DFT results

With r2SCAN+D4, we obtain for Ba2Lu2O5 in P4/mmm a volume of 17 Å³ per atom.
Calculations on CsAgSeF6 in P312 (on the lattice of CsKSeF6) with hybrid DFT (HSE06) yield a calculated smallest direct gap of 5.517 eV.
With mTASK, we obtain for NaAgTe in F-43m a mean electron mass of 0.17 electron masses.
Calculations on In3Ga2B2P7 in R3m with hybrid DFT (HSE06) yield a calculated smallest direct gap of 0.519 eV.
With DFT-PBEsol, we obtain for Cu2AlBSe4 in I-4 an energy of formation of -0.4 eV per atom.
Calculations on Pb3ZnSnTe5 in R3m with rev-vdW-DF2 yield an energy of formation of -0.4 eV per atom.
With DFT (r2SCAN), we obtain for ZrTiC2 in Pmmn a lattice constant a of 3.200 Å, a lattice constant b of 4.556 Å, a lattice constant c of 6.395 Å, a density of 5.810 g/cm³ and a mean distance to the nearest neighbour of 2.220 Å.
With DFT-PBEsol, we obtain for Zr2S in Cmcm a density of states within about 0.4 eV of the Fermi level of 0.604 states/eV per atom.
With PBEsol+SOC, we obtain for Fe2NiSi in F-43m a net moment of 1.2 μB per atom. Experimentally, it has a saturation moment per atom of 1.025 μB (inverse Heusler, Hg2CuTi type, SQUID magnetometry).
With DFT-PBEsol, we obtain for ScTeSe in P1 a calculated band gap of 0.0 eV.
Calculations on Ti2Rh in I4/mmm (-3.6% biaxial strain in the (001) plane) with hybrid DFT (HSE06) (remark: without LO-TO splitting) yield a top optical phonon of 366 cm⁻¹.
Calculations on TaV3Rh4 in I4/mmm with DFT-PBEsol yield a density of states within about 0.4 eV of the Fermi level of 1.040 states/eV per atom, a shear modulus (Hill average) of 102.5 GPa, a Young's modulus (Hill average) of 271.3 GPa, a highest zone-centre vibration of the computed cell of 268.0 cm⁻¹, an energy of mixing from VRh and TaRh in the P4/mmm structure of 13.92 meV/atom and a Poisson's ratio (Hill average) of 0.324.
With r2SCAN+SOC, we obtain for Au3Ag2In in P-6m2 an energy of formation of 0.0 eV per atom.
Calculations on MgHgGe2As4 in I-4 (+2.4% uniaxial strain along [001]) with SCAN (remark: doubtful: the gap is so narrow that the bands may be crossed or inverted) yield a calculated band gap of 0.1 eV.
Calculations on CsRbCdZrO4 in I-4 with TASK (remark: doubtful) yield a hole mass (harmonic mean over directions) of 3.027 m_e.
With rMS-RPBEl, we obtain for Ba2AlNbO6 in Fm-3m (+2.4% uniaxial strain along [111], other dimensions held) an energy relative to the unstrained cell of 6.741 meV/atom and a uniaxial stress, positive in tension of 7.236 GPa.
With hybrid DFT (HSE06), we obtain for La2ZnTiO6 in R-3 an energy of formation of -3.1 eV per atom.
Calculations on YCo2P2 in I4/mmm (-2.4% biaxial strain in the (100) plane, other dimensions held) with hybrid DFT (HSE06) yield a net moment of 0.3 μB per atom.
With DFT-PBEsol, we obtain for Y2CuAl in Fm-3m (remark: without LO-TO splitting) a top optical phonon of 251 cm⁻¹.
Calculations on MgZn2F6 in P-31m with DFT-PBEsol (remark: without LO-TO splitting) yield a top optical phonon of 466 cm⁻¹.
With DFT (r2SCAN), we obtain for InBiO4 in Cmmm (-0.75% biaxial strain in the (001) plane) a lattice constant a of 6.744 Å, a lattice constant b of 6.999 Å, a lattice constant c of 3.366 Å, a density of 8.106 g/cm³, a mean distance to the nearest neighbour of 2.097 Å and a shortest distance from O to its first shell of neighbours of 2.048 Å.
With WC, we obtain for YPdZn4 in R3m a density of states within about 0.2 eV of the Fermi level of 0.527 states/eV per atom.
With DD-RSH-CAM, we obtain for bixbyite In2O3 in Ia-3 a calculated smallest direct gap of 3.728 eV. Measurements on In2O3 (Ia-3) find a band gap of 2.9 eV (cubic bixbyite).
Calculations on Ca4SeTe3 in Cmmm (-3% uniaxial strain along [010]) with HSE12s yield a calculated smallest direct gap of 2.259 eV.